Simulation summary

According to LDA, a substitutional Bi impurity at the Sb site in tetragonal Ba<sub>2</sub>Mg<sub>4</sub>Sn<sub>3</sub>Sb (P-4m2, No. 115) (substituted fraction x = 1/4) (remark: doubtful) has a DOS within ~0.4 eV of E<sub>F</sub> of 0.249 states/eV per atom. At the PBEsol level, As substituting for Si (site 2 of 7) in Si7C (Pm) (1 in 28) shows a DOS within ~0.4 eV of E<sub>F</sub> of 0.157 states/eV per atom. At the r2SCAN level, tetragonal MnPtNi<sub>2</sub> (I-4m2, No. 119) shows a DOS within ~0.4 eV of E<sub>F</sub> of 0.909 states/eV per atom, a spin polarisation in the vicinity of the Fermi level of -51.86 % and a largest atomic spin magnetic moment of 3.850 Bohr magnetons. At the MS2 level, tetragonal Co<sub>2</sub>B (dicobalt boride) (I4/mcm, No. 140) shows a DOS within ~0.4 eV of E<sub>F</sub> of 0.569 states/eV per atom, a spin polarisation in the vicinity of the Fermi level of -38.50 % and a largest atomic spin magnetic moment of 1.332 Bohr magnetons. In the lab, it shows an ordered moment of 0.8 μB (tetragonal CuAl2-type, for Co).